DFT results

compound, symmetry, case, expt., theory, remark, result
Na2Li4UO6, P-3m1, -, -, MN12-SX, -, theoretical smallest direct gap 3.828 eV
Ca4MgSe6Sr, C2/m, -, -, WC+SOC, -, theoretical smallest direct gap 2.394 eV
Sc2S3, Fddd, -, band gap 2.8 eV, DD-PBE0, -, theoretical smallest direct gap 1.995 eV
chalcopyrite As2MgSi, -, "-4.5% biaxial strain in the (100) plane, other dimensions held", unstrained As2MgSi (I-42d): optical gap 1.83 eV (at an unstated temperature), HSE06, -, theoretical smallest direct gap 1.530 eV; median optical transition energy 5.370 eV; strain energy Es 48.04 meV/atom; average in-plane stress (σxx + σyy)/2 (tensile > 0) -7.981 GPa
CdN2Si, I-42d, -2.4% biaxial strain in the (001) plane, -, HSE06, -, theoretical smallest direct gap 3.801 eV; mh* (harmonic average over directions) 0.978 m_0; strain energy Es 10.19 meV/atom; average in-plane stress (σxx + σyy)/2 (tensile > 0) -5.863 GPa
CO2-III, Cmce, at 4 GPa, -, HSE06+D3, -, theoretical smallest direct gap 9.419 eV; mh* (harmonic average over directions) 2.169 m_0
BrRb, R3m, on the lattice of RbCl, unstrained BrRb (Fm-3m): optical gap 6.6 eV (lowest absorption peak), HISS, -, theoretical smallest direct gap 6.103 eV; mh* (harmonic average over directions) 1.276 m_0
Cs2PdS2, Cmc21, -2.4% biaxial strain in the (100) plane, -, evGW0@r2SCAN, -, theoretical smallest direct gap 2.958 eV
K2TeBr4I2, C2/m, -1% biaxial strain in the (010) plane, -, r²SCAN, -, theoretical smallest direct gap 2.291 eV
Bi6GeTe10, R-3m, "-3.6% biaxial strain in the (0001) plane, other dimensions held", -, HSE06+D3(BJ), -, theoretical smallest direct gap 0.960 eV
Sc2Ti2O7, Fd-3m, at 4 GPa, -, DD-r2SCANH, -, theoretical smallest direct gap 4.242 eV
CaBPO5, P3221, -, -, AM05, -, theoretical smallest direct gap 5.518 eV
MgSiO3 post-perovskite, Cmcm, -1% biaxial strain in the (001) plane, "unstrained MgSiO3 (enstatite, Pbca): band gap 8.8 eV (300 K, normal-incidence specular reflectance)", r²SCAN, -, theoretical smallest direct gap 6.215 eV
Hg2MgSTe2, I-4m2, "+1% biaxial strain in the (110) plane, other dimensions held", -, r2SCAN+rVV10, -, theoretical smallest direct gap 0.463 eV
CdMg2S2Te, Cmc21, "+4.5% biaxial strain in the (001) plane, other dimensions held", -, HSE06, -, theoretical smallest direct gap 2.738 eV; strain energy Es 35.30 meV/atom; average in-plane stress (σxx + σyy)/2 (tensile > 0) 4.384 GPa
InS3Sb, Cmc21, -, -, HSE06+D3, -, theoretical smallest direct gap 1.893 eV
Hg2O4S, P2/c, -, -, LDA+U, -, theoretical smallest direct gap 2.754 eV
Cd2OSe, I-42d, at 2 GPa, -, revM06, -, theoretical smallest direct gap 2.329 eV
GeSi, P63mc, -, -, HSE06, -, theoretical smallest direct gap 1.359 eV; Voigt–Reuss–Hill shear modulus 63.42 GPa; VRH-averaged elastic modulus E 152.5 GPa; c11 176.7 GPa; c12 46.58 GPa; c13 32.30 GPa
BaF2, P4/nmm, -1.5% uniaxial strain along [110], "unstrained BaF2 (fluorite, Fm-3m): smallest direct gap 11.0 eV (single crystal, Γ15-Γ1 interband transition, above exciton peak, reflection spectra)", HSE06, -, theoretical smallest direct gap 8.475 eV; strain energy Es 0.460 meV/atom; uniaxial stress (tension positive) -0.549 GPa
C4H10N4Se2, P21/c, -, -, HSE06+D3, -, theoretical smallest direct gap 3.720 eV; mh* (harmonic average over directions) 1.649 m_0
GeI3, R-3, -1.5% biaxial strain in the (10-10) plane, -, GW (G0W0 from r2SCAN), -, theoretical smallest direct gap 3.974 eV
C2Cl4N3P, Cmcm, -, -, DD-PBE0, -, theoretical smallest direct gap 6.440 eV
AlBBaF2O3, P63/m, at 8 GPa, AlBBaF2O3 (P-62c) at ambient pressure: optical gap 7.52 eV (UV absorption edge), HSE06, -, theoretical smallest direct gap 9.057 eV
Mg4Se2I3Br, Cm, -, -, optB86b-vdW, -, theoretical smallest direct gap 2.532 eV
Se6SnTiZr, Cm, -, -, r2SCAN+rVV10, -, theoretical smallest direct gap 0.686 eV
C12H10O2, P21/c, -, -, HISS, -, theoretical smallest direct gap 3.705 eV
NbSe4Y, C2/c, +2.25% biaxial strain in the (100) plane, -, PBEsol, doubtful: the gap is so narrow that the bands may be crossed or inverted, theoretical smallest direct gap 0.355 eV
Ag2CO3, P21/m, +2% uniaxial strain along [001], -, evGW@r2SCAN, -, theoretical smallest direct gap 3.661 eV
Cd5OTe4, I-4m2, -2.4% uniaxial strain along [001], -, HSE06, -, theoretical smallest direct gap 1.366 eV
GeSe4Sn2Zn, Pm, -, -, r2SCAN+rVV10, -, theoretical smallest direct gap 0.470 eV
AgBrOPb, P4/nmm, -, -, optB88-vdW, -, theoretical smallest direct gap 0.250 eV